{"formula": "hexagonal La2O3", "sg": "P-3m1", "case": "+1.5% biaxial strain in the (0001) plane", "xc": "PBE+D3(BJ)", "strain energy [meV per atom]": 5.127, "average in-plane stress (σxx + σyy)/2 (tensile > 0) [GPa]": 3.317}
{"formula": "CaB6", "sg": "Pm-3m", "case": "+2.4% biaxial strain in the (110) plane, other dimensions held", "xc": "PET-OMat-S+D3(BJ) (machine-learned potential)", "strain energy [meV per atom]": 11.70, "average in-plane stress (σxx + σyy)/2 (tensile > 0) [GPa]": 7.373}
{"formula": "SrMg2CO", "sg": "P3m1", "case": "-2.4% biaxial strain in the (10-10) plane", "xc": "PBEsol", "strain energy [meV per atom]": 8.460, "average in-plane stress (σxx + σyy)/2 (tensile > 0) [GPa]": -3.766}
{"formula": "SnHf3O8", "sg": "P3m1", "case": "-2% biaxial strain in the (10-10) plane", "xc": "MACE-MPA-0+D3(BJ) (machine-learned potential)", "atomic volume [A^3/atom]": 28.8}
{"formula": "Nb5V2C3N4", "sg": "Imm2", "case": "+2.4% biaxial strain in the (001) plane", "xc": "PBEsol", "largest C–ligand distance in the first coordination shell [Å]": 2.216, "strain component in the direction normal to (001) [%]": -1.784}
{"formula": "InAg7O4", "sg": "C2/m", "case": "+1.5% biaxial strain in the (001) plane", "xc": "PBEsol", "strain energy [meV per atom]": 0.391, "average in-plane stress (σxx + σyy)/2 (tensile > 0) [GPa]": 0.244}
{"formula": "BiRuO3", "sg": "R3c", "case": "+3% biaxial strain in the (0001) plane, other dimensions held", "xc": "MACE-MPA-0 (machine-learned potential)", "strain energy [meV per atom]": 23.22, "average in-plane stress (σxx + σyy)/2 (tensile > 0) [GPa]": 8.996}
{"formula": "InAlNSb", "sg": "R3m", "xc": "PET-OMat-S (machine-learned potential)", "remark": "without LO-TO splitting", "top zone-centre optical mode [cm⁻¹]": 660}
{"formula": "ZrCl4", "sg": "P2/c", "case": "at 3 GPa", "experimental value": "ZrCl4 (P2/c) at ambient pressure: volume 27.82 Å³/atom (diffraction)", "xc": "MACE-MPA-0+D3(BJ) (machine-learned potential)", "atomic volume [A^3/atom]": 24.8}
{"formula": "InGa2Sb3", "sg": "Imm2", "xc": "LAK", "remark": "doubtful: it includes the strain energy of another functional's geometry", "heat of formation [eV atom⁻¹]": -0.29}
{"formula": "Sr2NbTiO6", "sg": "P4/mmm", "case": "at 8 GPa", "xc": "PBEsol", "volume strain εV [%]": -3.882}
{"formula": "CsPbIF2", "sg": "P4/mmm", "xc": "AM05", "C13 [GPa]": 8.96, "C33 [GPa]": 48.49, "C44 [GPa]": 3.75, "ν_VRH": 0.327}
{"formula": "rhombohedral BiFeO3", "case": "-4.5% biaxial strain in the (0001) plane, other dimensions held", "experimental value": "BiFeO3 (perovskite): saturation moment per atom 0.01 μB (in a saturating field, 5 K, weak ferromagnetism of canted antiferromagnet, epitaxial film, SQUID magnetometry)", "xc": "SCAN", "remark": "not the ground state", "net magnetic moment μ [μ_B/atom]": 0.91}
{"formula": "Ca2Ag3Ga3", "sg": "Pm", "case": "+3% biaxial strain in the (010) plane", "xc": "PBE", "a [Å]": 6.117, "b [Å]": 4.381, "cell length c [Å]": 7.318, "density [g/cm³]": 5.706, "mean nearest-neighbor separation [Å]": 2.884, "distance from calcium to the closest atom in its first coordination shell [Å]": 3.190}
{"formula": "LaLuO3", "sg": "P3m1", "case": "-1.6% biaxial strain in the (0001) plane", "xc": "PBEsol", "a [Å]": 3.669, "cell length c [Å]": 5.963, "density [g/cm³]": 8.643, "mean nearest-neighbor separation [Å]": 2.252, "distance from oxygen to the closest atom in its first coordination shell [Å]": 2.139, "largest O–ligand distance in the first coordination shell [Å]": 3.110}
{"formula": "GeSb2Se2Te2", "sg": "Imm2", "xc": "PET-OMat-S (machine-learned potential)", "softest optical mode frequency at q = 0 (negative if unstable) [cm⁻¹]": -76.54}